Task: estimate the vdW-DF3-opt2 result for Nb2Cs3AsSe11 (Cc).
Answer: unit-cell edge length a 15.143 Å, b lattice parameter 13.711 Å, c-axis length 10.143 Å and angle between the a and c axes 98.05 deg

Task: estimate the revPBE+D3 result for PbTl4Te3 (I4/mcm).
Answer: unit-cell edge length a 8.807 Å and c-axis length 13.070 Å
When it is measured, a = 8.84, c = 13.06 Å (tetragonal).

Task: estimate the r²SCAN result for sulvanite NbCu3Se4.
Answer: unit-cell edge length a 5.663 Å
Experiment gives NbCu3Se4 (P-43m) a = 5.655 Å (powder XRD).

Task: estimate the r2SCAN-L result for orthorhombic α-CuSCN.
Answer: unit-cell edge length a 6.589 Å, b lattice parameter 11.004 Å and c-axis length 7.186 Å
In the lab, it shows a = 6.662, b = 10.994, c = 7.224 Å (diffraction, on the paper's own axes).